{"compound": "FeAl (iron monoaluminide)", "space_group": "Pm-3m", "method": "vdW-DF2", "polycrystalline shear modulus G [GPa]": 83.4, "Young's modulus (isotropic average) [GPa]": 213, "Poisson's ratio (polycrystalline average)": 0.278, "elastic constant C11 [GPa]": 226, "elastic constant C12 [GPa]": 127, "elastic constant C13 [GPa]": 127, "experiment": "Young's modulus 260 GPa"}
{"compound": "Ba2YCu4O8 (Y-124)", "space_group": "Cmmm", "method": "r2SCAN", "polycrystalline shear modulus G [GPa]": 50.3, "Young's modulus (isotropic average) [GPa]": 132, "Poisson's ratio (polycrystalline average)": 0.314, "elastic constant C11 [GPa]": 285, "elastic constant C12 [GPa]": 78.6, "elastic constant C13 [GPa]": 112}
{"compound": "cubic boron arsenide", "method": "RPBE", "polycrystalline shear modulus G [GPa]": 123, "Young's modulus (isotropic average) [GPa]": 277, "Poisson's ratio (polycrystalline average)": 0.130, "elastic constant C11 [GPa]": 258, "elastic constant C12 [GPa]": 58.2, "elastic constant C13 [GPa]": 58.2, "experiment": "shear modulus 128 GPa (cubic), Young's modulus 388 GPa (cubic, single crystal), Poisson's ratio 0.22 (cubic), C11 291 GPa (single crystal, 295 K, picosecond interferometry), C12 76 GPa (single crystal, 295 K, picosecond interferometry)"}
{"compound": "KTaO3", "space_group": "Pm-3m", "method": "PBE+D3", "polycrystalline shear modulus G [GPa]": 127, "Young's modulus (isotropic average) [GPa]": 312, "Poisson's ratio (polycrystalline average)": 0.233, "elastic constant C11 [GPa]": 436, "elastic constant C12 [GPa]": 74.6, "elastic constant C13 [GPa]": 74.6, "experiment": "shear modulus 124 GPa, Young's modulus 316 GPa, Poisson's ratio 0.27, C11 431 GPa (cubic, single crystal, 298 K), C12 102.7 GPa (cubic perovskite, single crystal, Brillouin scattering)"}
{"compound": "B2 CuZn", "method": "MS2", "polycrystalline shear modulus G [GPa]": 38.7, "Young's modulus (isotropic average) [GPa]": 106, "Poisson's ratio (polycrystalline average)": 0.374, "elastic constant C11 [GPa]": 149, "elastic constant C12 [GPa]": 136, "elastic constant C13 [GPa]": 136, "experiment": "shear modulus 36.9 GPa (298 K, Hill average of single-crystal elastic constants, ultrasonic), Poisson's ratio 0.356 (298 K, adiabatic, Hill average of single-crystal elastic constants, ultrasonic), C11 129.1 GPa (bcc, single crystal, ordered), C12 109.7 GPa (bcc, single crystal, ordered); CuZn (bcc): Young's modulus 98.067 GPa (polycrystal)"}
{"compound": "calcite-type manganese(II) carbonate", "method": "HSE06+D3", "remark": "D3 may have made this false", "polycrystalline shear modulus G [GPa]": 49.1, "Young's modulus (isotropic average) [GPa]": 129, "Poisson's ratio (polycrystalline average)": 0.313, "elastic constant C11 [GPa]": 227, "elastic constant C12 [GPa]": 97.6, "elastic constant C13 [GPa]": 77.5, "experiment": "C11 224 GPa (Brillouin scattering), C12 93 GPa (Brillouin scattering), C13 76 GPa (Brillouin scattering)"}
{"compound": "NbRh3", "space_group": "Pm-3m", "method": "HSE06+D3", "polycrystalline shear modulus G [GPa]": 194, "Young's modulus (isotropic average) [GPa]": 484, "Poisson's ratio (polycrystalline average)": 0.247, "elastic constant C11 [GPa]": 515, "elastic constant C12 [GPa]": 221, "elastic constant C13 [GPa]": 221}
{"compound": "åkermanite (dicalcium magnesium disilicate)", "method": "r²SCAN+D3", "polycrystalline shear modulus G [GPa]": 42.7, "Young's modulus (isotropic average) [GPa]": 112, "Poisson's ratio (polycrystalline average)": 0.313, "elastic constant C11 [GPa]": 163, "elastic constant C12 [GPa]": 89.6, "elastic constant C13 [GPa]": 56.9, "experiment": "C11 175 GPa (295 K, piezoelectric resonance), C13 66 GPa (295 K, piezoelectric resonance)"}